[PET-OMat, harmonic, on a structure that the potential relaxed and DFT didn't] anosovite-type tritantalum pentanitride (remark: without LO-TO splitting): top optical phonon = 875 cm⁻¹ [observed: Ta3N5 (orthorhombic Ta3N5, Cmcm): highest zone-centre phonon 910 cm⁻¹ (film, 300 K, Raman spectroscopy)]
[revPBE] 1T-titanium(IV) selenide (remark: it relaxed far from the starting structure; without LO-TO splitting): top optical phonon = 287 cm⁻¹